Simulation summary

| crystal | symmetry | case | lab value | functional | remark | result |
|---|---|---|---|---|---|---|
| V5Al | Cmmm | - | - | HSEsol | - | density of states within about 0.4 eV of the Fermi level 0.591 states/eV per atom; shear modulus (Hill average) 69.94 GPa; Young's modulus (Hill average) 187.5 GPa; Poisson's ratio (Hill average) 0.341; longitudinal speed of sound in a polycrystal 6.972 km/s; transverse speed of sound in a polycrystal 3.428 km/s |
| monoclinic Nb2 Ni1 S4 Se2 | C2/m | - | - | rVV10 | - | density of states within about 0.4 eV of the Fermi level 0.209 states/eV per atom |
| orthorhombic Hf1 N3 Zr5 | Cmmm | neutral V_Zr center (site 4 of 4), 36-atom supercell | - | DFT (r2SCAN) | - | density of states within about 0.4 eV of the Fermi level 0.537 states/eV per atom |
| NbW2AlN4 | Pm | neutral N vacancy (site 2 of 4), 32-atom cell | - | HSE12 | - | density of states within about 0.4 eV of the Fermi level 0.172 states/eV per atom |
| tetragonal Cr1 Si2 Ti2 | P4/mbm | - | - | DFT (LDA) | - | density of states within about 0.4 eV of the Fermi level 0.610 states/eV per atom |
| orthorhombic B1 Fe1 | Cmcm | - | B1 Fe1 (Pnma): ordered moment = 1.1 μB (for Fe, 4 K, magnetisation) | DFT (LDA) | - | density of states within about 0.4 eV of the Fermi level 0.792 states/eV per atom; spin polarisation near the Fermi level -48.19 %; largest spin moment on one atom 1.438 μB |
| orthorhombic Cu3 Nb4 | Cmmm | Pt_Cu center, 1 of 12 replaced | - | vdW-DF3-opt2 | - | density of states within about 0.4 eV of the Fermi level 0.909 states/eV per atom |
| rhombohedral Si1 Te1 | R-3m | Ni_Si center, 1 of 14 replaced | - | hybrid DFT (HSE06) | - | density of states within about 0.4 eV of the Fermi level 0.236 states/eV per atom |
| trigonal Cu1 Mg3 Pt1 Y3 Zn1 | P3 | neutral Y_Mg center, 27-atom supercell | - | DFT (r2SCAN) | - | density of states within about 0.4 eV of the Fermi level 0.727 states/eV per atom |
| rhombohedral Te2 Ti1 | R-3m | - | - | optPBE-vdW | - | density of states within about 0.4 eV of the Fermi level 0.546 states/eV per atom |
| cubic Co1 Pt3 | Pm-3m | Hf_Pt center, 1 of 24 replaced | - | hybrid DFT (HSE06) | - | density of states within about 0.4 eV of the Fermi level 0.487 states/eV per atom; spin polarisation near the Fermi level -6.35 %; largest spin moment on one atom 2.513 μB |
| tetragonal Mn1 P1 Pt5 | P4/mmm | - | ordered moment = 3.051 μB (for Mn, 9 K, powder neutron diffraction) | BEEF-vdW | - | density of states within about 0.4 eV of the Fermi level 0.451 states/eV per atom; spin polarisation near the Fermi level 33.17 %; largest spin moment on one atom 3.933 μB |
| cubic Pt1 Zn7 | Fm-3m | - | - | DFT (r2SCAN) | - | density of states within about 0.4 eV of the Fermi level 0.225 states/eV per atom |
| tetragonal In1 La2 Mg1 N1 | P4/mmm | neutral In_i center, 30-atom supercell | - | hybrid DFT (HSE06) | - | density of states within about 0.4 eV of the Fermi level 0.301 states/eV per atom |
| cubic Cu3 Ni1 Te4 | P-43m | - | - | SG4 | - | density of states within about 0.4 eV of the Fermi level 0.677 states/eV per atom |
| tetragonal Dy1 In4 Ti2 | I4/mmm | - | - | EV93 | doubtful: the cells may be in different spin or electronic states, so their differences needn't come from the stated change | density of states within about 0.4 eV of the Fermi level 1.487 states/eV per atom; spin polarisation near the Fermi level -40.28 %; largest spin moment on one atom 4.587 μB |
| tetragonal Mg1 Ni1 Si1 | P4/nmm | - | - | HSEsol | - | density of states within about 0.4 eV of the Fermi level 0.370 states/eV per atom |
| rhombohedral Ba1 Co1 La2 | R3m | - | - | DFT (r2SCAN) | - | density of states within about 0.4 eV of the Fermi level 1.004 states/eV per atom |
| hexagonal Au1 C2 Hf4 S1 | P-6m2 | B_C center, 1 of 8 replaced | - | DFT-PBEsol | - | density of states within about 0.4 eV of the Fermi level 0.426 states/eV per atom |
| delafossite RhPdO2 | - | neutral V_Rh center, 28-atom supercell | - | hybrid DFT (HSE06) | doubtful: a missing or small moment may come from starting with too little spin, or none | density of states within about 0.4 eV of the Fermi level 0.341 states/eV per atom |
| rhombohedral In2 Mg3 Ni2 | R-3m | - | - | HSE12s | - | density of states within about 0.4 eV of the Fermi level 0.268 states/eV per atom |
| orthorhombic C1 Ge1 Si2 | Pmc2_1 | Pb_Si center (site 1 of 4), 1 of 16 replaced | - | optPBE-vdW | doubtful: the cell, or its vacuum, may be too small for this result | density of states within about 0.4 eV of the Fermi level 0.121 states/eV per atom |
| trigonal S1 Se3 Sn1 Ta1 | P3m1 | - | - | r2SCAN-L | - | density of states within about 0.4 eV of the Fermi level 0.332 states/eV per atom |
| trigonal As1 Ir1 Zr1 | P31m | - | - | DFT (r2SCAN) | doubtful: the average over energy may be far from the value at the Fermi level itself, and can even change the other way | density of states within about 0.4 eV of the Fermi level 0.559 states/eV per atom |